Calculated properties

Q: What does rSCAN give for SiSn (I-4m2)?
A: The electronic DOS in a window of about ±0.2 eV centered on the Fermi energy is 0.384 states/eV per atom and the average vF is 12.75 10⁵ m/s.

Q: What does PBE+D3(BJ) give for HfSSe (P3m1, No. 156) ((0001) biaxial strain, ε = -1.5%)?
A: The energy difference ΔE with respect to the unstrained lattice is 5.822 meV per atom and the mean in-plane normal stress in the tension-positive convention is -2.460 GPa.

Q: What does r²SCAN+rVV10 give for RbOs2Se6 (Fd-3m)?
A: The volume per atom is 27.1 Å3/atom.

Task: estimate the PET-MAD-S 1.6 (machine-learned potential) result for 1T-RhTe2 (P-3m1, No. 164) ((0001) biaxial strain, ε = -1.2%) (remark: without LO-TO splitting).
Answer: ω_max(Γ) 179 cm-1

Q: What does r²SCAN+rVV10 give for Zr4S2SeTe5 (Pm) (remark: doubtful: it includes the strain energy of another functional's geometry)?
A: The formation energy is -1.17 eV atom⁻¹.

Task: estimate the GFN1-xTB (tight binding) result for ordered Ga0.75Al0.25As (Amm2, No. 38) (uniaxial [001] strain of -3%).
Answer: energy difference ΔE with respect to the unstrained lattice 3.347 meV per atom and axial stress under uniaxial loading (tensile positive) -1.474 GPa

Task: estimate the MS2 result for Mo.
Answer: bulk modulus 278 GPa
Experiment gives it a bulk modulus of 261.2 GPa.

Task: estimate the MACE-MPA-0 (machine-learned potential) result for FeCoP (Amm2, No. 38).
Answer: G_Hill 89.79 GPa and modulus of elasticity (Hill average) 234.0 GPa

Task: estimate the PET-MAD-S 1.6 (machine-learned potential) result for TlI (F-43m, No. 216) (remark: doubtful: it includes the strain energy of another functional's geometry).
Answer: energy per atom referenced to the CsCl-type structure 143.2 meV per atom

Task: estimate the PBEsol result for AlTaO4 (Cmc21, No. 36) (at p = 6 GPa).
Answer: volume per atom 11.4 Å3/atom
Experimentally, AlTaO4 (C2/m) at ambient pressure has a volume of 11.73 Å³/atom (diffraction).

Q: What does PET-MAD-S 1.6 (machine-learned potential) give for CaZrRh2In10 (Pmmm, No. 47) (uniaxial [001] strain of -1.2%)?
A: The energy difference ΔE with respect to the unstrained lattice is 1.010 meV per atom and the axial stress under uniaxial loading (tensile positive) is -1.173 GPa.

Q: What does PBE+U give for GdAgW2O8 (C2/m, No. 12)?
A: The cell parameter a is 10.18 Å, the b-axis lattice constant is 11.02 Å, the length of lattice vector c is 7.343 Å and the β (conventional cell) is 127.6 degrees.

Task: estimate the PET-OMat-S+D3(BJ) (machine-learned potential) result for HfZr2TiO8 (Pm, No. 6) ((100) biaxial strain, ε = -0.75%).
Answer: energy difference ΔE with respect to the unstrained lattice 1.424 meV per atom and mean in-plane normal stress in the tension-positive convention -2.712 GPa

Q: What does GLLB-SC give for MgSnO3 (Pnma) (remark: doubtful)?
A: The hole effective mass (harmonic mean over directions) is 2.133 m_e.

Task: estimate the HSE06@PBE result for Na6LiAgS4 (C2/m, No. 12) ((010) biaxial strain, ε = +2%).
Answer: calculated bandgap 3.34 eV

Task: estimate the PBE result for Na3SrYSe4 (P-43m).
Answer: average electron effective mass 0.35 m_e

Task: estimate the PBE result for TiNbFe4 (F-43m, No. 216) (in the ZrNbFe4 lattice) (remark: doubtful).
Answer: net magnetization 0.97 Bohr magnetons per atom

Task: estimate the PBEsol result for Ca3Li3SbPAs (P-6, No. 174).
Answer: hole effective mass (harmonic mean over directions) 0.252 m_e

Q: What does PBE give for TiSiO4 (P2, No. 3) (remark: doubtful)?
A: The hole effective mass (harmonic mean over directions) is 2.268 m_e.

Q: What does LDA give for GaAlO3 (R32, No. 155) (remark: doubtful: it includes the strain energy of another functional's geometry)?
A: The formation energy is -2.82 eV atom⁻¹.

Task: estimate the LDA result for VMoSTe3 (P3m1, No. 156).
Answer: net magnetization 0.14 Bohr magnetons per atom

Q: What does PBE give for Sc2Nb2AuAg (P1, No. 1) (P1 ordered phase)?
A: The formation energy is -0.11 eV atom⁻¹.

Q: What does PBE give for Ba2MnHgS4 (P4/mmm) (spins alternating (110) planes)?
A: The net magnetization is 0.00 Bohr magnetons per atom.

Q: What does PBEsol give for MoZrS4 (Cmmm, No. 65) (at p = 3 GPa)?
A: The volume per atom is 19.7 Å3/atom.

Q: What does PBE+D3(BJ) give for W3ReS8 (P-6m2, No. 187)?
A: The electronic DOS in a window of about ±0.4 eV centered on the Fermi energy is 0.248 states/eV per atom.

Q: What does PBE give for Li2MnCoAs2 (P-4m2, No. 115) (uniaxial [100] strain of -0.8%) (remark: doubtful)?
A: The volume per atom is 15.0 Å3/atom.

Q: What does PBEsol give for In2AlGaO6 (R3, No. 146) ((0001) biaxial strain, ε = -2%)?
A: The energy difference ΔE with respect to the unstrained lattice is 12.17 meV per atom and the mean in-plane normal stress in the tension-positive convention is -9.000 GPa.

Q: What does LDA give for orthorhombic tridymite (SiO2) (C2221, No. 20)?
A: The calculated Eg^dir is 5.731 eV.
Measurements on SiO2 (P42/mnm) find an optical gap of 8.75 eV (single crystal, 290 K, optical absorption threshold).

Task: estimate the PET-OMAD-S (machine-learned potential) result for Si2CGe (Pmn21, No. 31) ((001) biaxial strain, ε = -1.5%).
Answer: energy difference ΔE with respect to the unstrained lattice 4.476 meV per atom and mean in-plane normal stress in the tension-positive convention -3.309 GPa

Task: estimate the PBEsol result for ordered Sn0.5Ge0.5O2 (Cmmm, No. 65) (+2% equibiaxial strain in (001), other strain components zero) (remark: without LO-TO splitting).
Answer: ω_max(Γ) 724 cm-1

Q: What does r2SCAN give for O3-NaCrO2 (R-3m) (remark: not the ground state)?
A: The volume per atom is 10.2 Å3/atom.

Q: What does MEAM (force field) give for Ni (Fm-3m)?
A: The bulk modulus is 186 GPa.
Experiment gives it a bulk modulus of 186 GPa (isothermal).